First-principles data

ordered In0.25Ga0.75P0.5As0.5 (Pmm2, #25), (001) biaxial strain, ε = -0.5% / MACE-MPA-0 (machine-learned potential) / average volume per atom 24 Å³/atom
Sn2Zn3Pt3 (Pmm2, #25), uniaxial [100] strain of -2.4% / PET-OMat-S (machine-learned potential) / average volume per atom 18 Å³/atom
Heusler MnCo2Si (Fm-3m), at 7.5 GPa / MACE-MPA-0 (machine-learned potential) / average volume per atom 11 Å³/atom; vs observed: MnCo2Si (Fm-3m) at ambient pressure: volume 11.09 Å³/atom (diffraction)
β-AlLi / r²SCAN / average volume per atom 16 Å³/atom
Ba2TiWO6 (P4/mmm) / GGA-PBE / average volume per atom 13 Å³/atom
Cs2AuInBr6 (Fm-3m) / MACE-MPA-0 (machine-learned potential) / average volume per atom 35 Å³/atom
AuPtLa2 (Amm2, #38) / PET-MAD-S 1.6 (machine-learned potential) / average volume per atom 26 Å³/atom
Ti2TaC2Si (P3m1, #156) / r²SCAN / average volume per atom 12 Å³/atom
Ni2PdPtSi2 (P3m1, #156) / rSCAN / average volume per atom 13 Å³/atom
Cd2Ru2LaB (P4/mmm, #123) / GGA-PBEsol / average volume per atom 18 Å³/atom
low quartz (SiO2), uniaxial [11-20] strain of +2% / non-SCC DFTB (tight binding) / average volume per atom 12 Å³/atom; vs observed: unstrained SiO2 (P3121): volume 12.58 Å³/atom (diffraction)
AuSn8Sb (C222), -1.6% biaxial strain in the (001) plane / GGA-PBE / average volume per atom 28 Å³/atom
ordered Sn0.5Ge0.5Si2N4 (Pm, #6), uniaxial [001] strain of +3% / GFN1-xTB (tight binding) / average volume per atom 12 Å³/atom
VNbO5 (Pm) / PET-OMat-S+D3(BJ) (machine-learned potential) / average volume per atom 13 Å³/atom
Mo3Ta3N4 (P4mm, #99), uniaxial [110] strain of +1% / GGA-PBE / average volume per atom 12 Å³/atom
WP2 (C2/m, #12), uniaxial [010] strain of -0.8% / PET-OMat-S (machine-learned potential) / average volume per atom 15 Å³/atom; vs observed: unstrained WP2 (C2/m): volume 14.60 Å³/atom (diffraction)
MoSi2-type Au2Al / r²SCAN / average volume per atom 16 Å³/atom
Ni3PtGe4 (Pmc2_1, #26), uniaxial [100] strain of +4.5% / LDA / average volume per atom 14 Å³/atom
RuTiBa2O6 (Amm2, #38), (001) biaxial strain, ε = +1.5% / MACE-MPA-0 (machine-learned potential) / average volume per atom 14 Å³/atom
In2B3N3As2 (R3m, #160), P = 1.5 GPa / rVV10 / average volume per atom 13 Å³/atom
LiInO (P4/mmm, #123), P = 2.5 GPa / LDA / average volume per atom 12 Å³/atom
PtCoFe (Imm2, #44) / CHGNet 0.3.0 (machine-learned potential) (remark: doubtful: it relaxed to a cell whose proportions differ from the given one's by over 8%) / average volume per atom 13 Å³/atom
ordered W0.5Mo0.5S1.5Te0.5 (P3m1, #156), (0001) biaxial strain, ε = -0.8% / MACE-MPA-0+D3(BJ) (machine-learned potential) / average volume per atom 19 Å³/atom
ordered In0.5Al0.5N (P-6m2, #187) / GGA-PBE / average volume per atom 13 Å³/atom